Benchmark for Ru2Si3 (Pbcn)

### Density
| source | value | notes |
|---|---|---|
| r2SCANh | 7.01 g/cm³ | calculated |
| r2SCAN | 6.93 g/cm³ | calculated |
| PBEsol | 6.97 g/cm³ | calculated |
| r2SCAN+rVV10 | 6.97 g/cm³ | calculated |
| lab | 6.96 g/cm³ | orthorhombic, X-ray density |
| lab | 6.95 g/cm³ | orthorhombic, Ru2Si3 type |
| lab | 7 g/cm³ | - |

### Band gap
| source | value | notes |
|---|---|---|
| LDA | 0.53 eV | calculated |
| PBE0 | 1.75 eV | calculated |
| HSE06+D3 | 1.12 eV | calculated |
| optB88-vdW | 0.53 eV | calculated |
| r2SCAN+rVV10 | 0.66 eV | calculated |
| vdW-DF3-opt2 | 0.54 eV | calculated |
| HSEsol | 1.09 eV | calculated |
| PBE | 0.55 eV | calculated |
| r2SCAN | 0.66 eV | calculated |
| BEEF-vdW | 0.55 eV | calculated |
| HSE06 | 1.09 eV | calculated |
| RPBE | 0.55 eV | calculated |
| PBEsol | 0.54 eV | calculated |
| vdW-DF2 | 0.57 eV | calculated |
| lab | 0.7 eV | orthorhombic, bulk sample, from intrinsic conduction, high-temperature resistivity |
| lab | 0.84 eV | single crystal, photothermal deflection spectroscopy |
| lab | 1.08 eV | orthorhombic, single crystal, from intrinsic conduction, high-temperature resistivity |
| lab | 1.04 eV | orthorhombic, single crystal, from electrical measurements |

### Volume
| source | value | notes |
|---|---|---|
| HSE06 | 13.47 Å³/atom | calculated |
| PET-OMATPES (a learned potential that was trained on r2SCAN), at its own relaxed structure and not DFT's | 13.82 Å³/atom | calculated |
| BEEF-vdW | 13.96 Å³/atom | calculated |
| LAK | 13.91 Å³/atom | calculated |
| HSEsol | 13.3 Å³/atom | calculated |
| PET-OMat (a learned potential that was trained on PBE), at its own relaxed structure and not DFT's | 13.98 Å³/atom | calculated |
| PBE0 | 13.5 Å³/atom | calculated |
| LDA | 13.37 Å³/atom | calculated |
| PBEsol | 13.6 Å³/atom | calculated |
| r2SCAN | 13.72 Å³/atom | calculated |
| MACE-MPA-0 (a learned potential that was trained on PBE), at its own relaxed structure and not DFT's | 13.89 Å³/atom | calculated |
| vdW-DF-cx | 13.73 Å³/atom | calculated |
| PBE | 13.95 Å³/atom | calculated |
| r2SCAN+D3 | 13.54 Å³/atom | calculated |
| lab | 13.45 Å³/atom | diffraction |